Calculated properties

RPBE gives the (110) surface plane of antifluorite Li2Se (space group Fm-3m, #225) (8.5 Å film) (remark: doubtful: it includes the strain energy of another functional's geometry) a surface energy of 0.45 J/m2.
PBE+D3(BJ) predicts that Na2H6SnO6 (space group R-3, #148) has a volume of 9.6 Å³/atom.
PBE predicts that the (11-20) surface plane of In2AlP2As (space group P3m1, #156) (6.2 Å film) has an ionization energy of 5.33 eV.
r²SCAN+D3(BJ) predicts that orthorhombic SiP2 (space group Pbam, #55) has a computed smallest direct gap of 1.361 eV. In experiments on it, the optical gap is 1.89 eV (300 K, optical absorption).
r2SCAN gives a neutral vacant Si site in rutile-type SiO2 (24-atom cell) (remark: doubtful: the moment doesn't fit the electron count, so bands are partly filled on this k-mesh) a computed widest gap near the Fermi level of 6.312 eV and a computed gap between filled and empty levels of 0.000 eV. Experiment gives undoped SiO2 (P42/mnm) an optical gap of 8.75 eV (single crystal, 290 K, optical absorption threshold).
PBEsol gives the (010) surface plane of In2GaAlAs3P (space group Cm, #8) (4.1 Å film) an electron affinity of 3.70 eV.
PBE predicts that Ti2Si2N4SO (space group Cm) has a computed band gap of 1.97 eV.
PBEsol predicts that a neutral vacant Ti site in TiPdGe (space group P31m, #157) (27-atom cell) has a density of states within about 0.4 eV of the Fermi level of 0.659 states/eV per atom.
PW91 predicts that the (110) surface of zinc-blende SiGe (space group F-43m) (7.8 Å film, hydrogen-capped) has an electron affinity of 3.39 eV.
PBE+D3 predicts that the (010) surface plane of Mg2CdZnO4 (space group Amm2, #38) (8.0 Å film) has an ionization energy of 4.82 eV.
r2SCAN predicts that AuPS4 (space group I-4) (remark: doubtful: it includes the strain energy of another functional's geometry) has a formation energy of -0.09 eV/atom.
PET-OMat-S (machine-learned potential) gives a neutral Ba vacancy in Ba2N (space group R-3m) (36-atom cell, Ba-rich) a formation energy of 0.62 eV.
r²SCAN+D3(BJ) predicts that P substituting for S in Mo2SSe3 (space group P3m1) (1 in 4) has a lattice constant a of 3.283 Å, a lattice constant c of 12.63 Å, a mean distance from the doped site to its 3 nearest neighbours of 2.407 Å and a change in volume per atom of -0.758 %.
PBE predicts that a neutral Br-on-Cl antisite defect (site 5 of 6) in Ru2Cl3Br3 (space group Pm, #6) (32-atom cell) (remark: doubtful) has a density of states within about 0.4 eV of the Fermi level of 0.581 states/eV per atom.
PBE gives the (10-10) surface plane of 3R-CuInO2 (3.9 Å film) a work function of 5.57 eV.
PBEsol gives N substituting for O in a sheet of CdH2O2 (1 in 14) a largest spin moment on one atom of 0.207 μB.
LDA predicts that the neutral Cu interstitial in NbWTe4 (space group P-6m2, #187) (24-atom cell) (remark: doubtful) has a density of states within about 0.4 eV of the Fermi level of 0.375 states/eV per atom.
LDA gives a neutral Zr vacancy in ZrO2 (space group P42/nmc) (24-atom cell, O-rich) (remark: doubtful: it includes the strain energy of another functional's geometry) a formation energy of 6.14 eV.
PBE gives a neutral Ga-on-In antisite defect (site 1 of 2) in In2GaAl3N6 (space group P3m1, #156) (36-atom cell, from the pure elements) a formation energy of -1.60 eV.
PBEsol gives W2B (space group I4/mcm) (remark: doubtful: it includes the strain energy of another functional's geometry) a formation energy of -0.29 eV/atom. In experiments on it, the formation enthalpy is -65.3 kJ/mol (tetragonal C16 CuAl2-type, 298 K).
r2SCAN predicts that the (110) surface of NaBi (space group P4/mmm) (4.8 Å film) (remark: doubtful) has a surface energy of 0.25 J/m2.
PET-OMat-S (machine-learned potential) predicts that MgHg3Ge2Se8 (space group C2, #5) has a bulk modulus of 27 GPa.
revPBE gives the (110) surface plane of KHg2 (space group Imma, #74) (4.5 Å film) a surface energy of 0.49 J/m2.
LDA predicts that Al substituting for Ge in HfGeO4 (space group I41/a) (1 in 4) (remark: doubtful: it includes the strain energy of another functional's geometry) has a substitution energy of -1.67 eV.